Computed values

With r²SCAN+U, we obtain for BiMnVO5 (P-1) a calculated lowest direct bandgap of 2.20 eV. Experimentally, it has a band gap of 1.8 eV (powder, diffuse reflectance).
Calculations on tetragonal MgHgCd$_2$S$_4$ (I-42m, No. 121) with HSE06 yield a calculated lowest direct bandgap of 2.18 eV and a calculated SOC-corrected band gap of 2.17 eV.
Calculations on monoclinic SrInF$_5$ (C2/c, No. 15) with HSE06 yield a calculated lowest direct bandgap of 6.85 eV.
Calculations on triclinic SrCaAl$_2$Si$_2$N$_6$ (P1, No. 1) with HSE06 yield a calculated lowest direct bandgap of 4.63 eV.
Calculations on Ti3GeO8 (C222) with HSE06 yield a calculated lowest direct bandgap of 3.97 eV.
With HSE06, we obtain for rhombohedral Na$_6$TeO$_6$ (R-3, No. 148) a calculated lowest direct bandgap of 3.82 eV.
With HSE06, we obtain for monoclinic LiTlCl$_4$ (C2/m, No. 12) a calculated lowest direct bandgap of 3.30 eV.
With HSE06, we obtain for monoclinic Na$_2$CoGaO$_4$ (Pc, No. 7) a calculated lowest direct bandgap of 3.15 eV, a crystallographic density D$_x$ of 3.72 g cm⁻³ and a formation energy with respect to competing phases of 34 meV per atom.
With HSE06, we obtain for orthorhombic Bi$_6$Cr$_2$O$_{15}$ (Ccc2, No. 37) a calculated lowest direct bandgap of 3.77 eV, a crystallographic density D$_x$ of 7.00 g cm⁻³ and a formation energy with respect to competing phases of -53 meV per atom.
Calculations on tetragonal AgMg$_2$GaTe$_4$ (I-42m, No. 121) with HSE06 yield a calculated lowest direct bandgap of 2.13 eV.
Calculations on monoclinic Cs$_2$Mg$_2$Te$_3$ (C2/m, No. 12) with HSE06 yield a calculated lowest direct bandgap of 2.59 eV.
Calculations on orthorhombic Na$_2$MgCl$_4$ (Pbam, No. 55) with HSE06 yield a calculated lowest direct bandgap of 6.41 eV.